Formula & Space group & measured & Theory & Volume [Å³ per atom] \\
\hline
Li2MnF5 & C2/c, #15 & volume = 10.62 Å³/atom (diffraction) & r²SCAN+U & 10 \\